Pb1 S3 Ti1 (No. 221), pressurized to 3 GPa / r2SCAN meta-GGA / a: 4.707 Å / ρ: 5.592 g/cm3 / average nearest-neighbour interatomic distance: 2.549 Å / distance from lead to the closest atom in its first coordination shell: 3.328 Å / longest Pb bond length in the first coordination shell: 3.328 Å / ΔV/V: -3.268 %; vs experiment: Pb1 S3 Ti1 (tetragonal) at ambient pressure: density = 5.74 g/cm³ (calculated from X-ray cell)
Fe4O3F5 (Cmcm) / PBE+U / a: 7.019 Å / b lattice parameter: 6.472 Å / c lattice constant: 12.33 Å
Cd4Al6O12S (I-43m), -2% uniaxial strain along [111] / DFT (PBE) / a: 8.923 Å / ρ: 3.908 g/cm3 / average nearest-neighbour interatomic distance: 1.882 Å / distance from oxygen to the closest atom in its first coordination shell: 1.765 Å / longest O bond length in the first coordination shell: 1.773 Å / mean transverse normal strain: 0.651 %; vs experiment: unstrained Cd4Al6O12S (I-43m): a = 8.82 Å (powder)
CuZr (Pm-3m), +3% biaxial strain in the (111) plane / DFT-LDA / a: 3.227 Å / ρ: 7.668 g/cm3 / average nearest-neighbour interatomic distance: 2.686 Å / distance from copper to the closest atom in its first coordination shell: 2.686 Å / longest Cu bond length in the first coordination shell: 2.829 Å; vs experiment: unstrained CuZr (amorphous): density = 7.3 g/cm³ (melt-spun metallic glass ribbon); unstrained CuZr (Pm-3m): a = 3.256 Å (reference value quoted for comparison with XRD)
Sr2GdRuO6 (P21/c) / PBE+U / a: 5.835 Å / b lattice parameter: 5.912 Å / c lattice constant: 10.09 Å / β (conventional cell): 124.8 degrees; vs experiment: a = 5.81, b = 5.823 Å (powder, 295 K, X-ray Rietveld refinement, on the paper's own axes)
Ga1 In1 S6 Sc2 (No. 8), -1% isotropic strain within the (001) plane / DFT (PBEsol) / a: 12.95 Å / b lattice parameter: 3.708 Å / c lattice constant: 9.096 Å / ρ: 3.719 g/cm3 / average nearest-neighbour interatomic distance: 2.392 Å / distance from indium to the closest atom in its first coordination shell: 2.424 Å
Lu1 O7 Sc1 Si2 (No. 5), ordering with C2 symmetry, 100% of pairs unlike / r2SCAN meta-GGA / a: 6.653 Å / b lattice parameter: 8.658 Å / c lattice constant: 4.700 Å / ρ: 4.868 g/cm3 / average nearest-neighbour interatomic distance: 1.723 Å
Cu1 F11 Hf2 Mn1 (No. 12) / PBE+U / a: 9.081 Å / b lattice parameter: 6.994 Å / c lattice constant: 7.826 Å / β (conventional cell): 116.9 degrees